DFT results

Compound	Space group	Case	Functional	Result	lab value
Na2FeC5N6H4O3	Pnnm	-2% (001) biaxial strain	DFT-PBEsol	lowest optical phonon at the zone centre (negative if imaginary) -33.98 cm⁻¹; mean electronic relative permittivity 2.587; long-wavelength refractive index (mean over directions) 1.608	unstrained Na2FeC5N6H4O3 (orthorhombic, Pnnm): refractive index = 1.605 (at 589 nm, greatest principal value)
MgZn3C4N8	R-3m	-	DFT-r2SCAN	shear modulus (Hill average) 32.49 GPa; Young's modulus (Hill average) 89.39 GPa; elastic constant C11 157.9 GPa; elastic constant C12 65.97 GPa; elastic constant C13 77.17 GPa	-
Ti2TaMoC3	P-1	-1% biaxial strain in the (010) plane	DFT-r2SCAN	lattice constant a 5.275 Å; lattice constant b 6.159 Å; lattice constant c 6.094 Å; density 8.358 g/cm³; mean distance to the nearest neighbour 2.100 Å; shortest distance from C to its first shell of neighbours 2.080 Å	-
WMo3Se8	P-6m2	-1% (0001) biaxial strain	HSE06+D3	volume 19.8 Å³/atom	-
Mn2Ag2AsS6	C2/c	-	MACE-MPA-0 (machine-learned potential)	volume 20.0 Å³/atom	-
vanadium dioxide	Pbcn	-	DFT-PBEsol	volume 9.5 Å³/atom	VO2 (P21/c): volume = 9.84 Å³/atom (diffraction)
Ru6In5P	Immm	lattice fixed to that of Ru6Al5P	DFT-HSE06	density of states within about 0.4 eV of the Fermi level 0.311 states/eV per atom	-
TiRhPtCu	Pmmm	-	HISS	volume 13.6 Å³/atom	-
iron palladium	Pmma	-	DFT (LDA)	orbital moment of the most magnetic element 0.080 μB	-
YPt2Ge2	P4/nmm	at 9 GPa	rev-vdW-DF2	density of states within about 0.2 eV of the Fermi level 0.450 states/eV per atom	-
OsBi6O12	R-3	at 4 GPa	DFT-r2SCAN	density of states within about 0.4 eV of the Fermi level 0.312 states/eV per atom	-
Si2H2Cl4	P2_1/c	uniaxially strained by +1.5% along [001]	r2SCAN+rVV10	volume 22.7 Å³/atom	-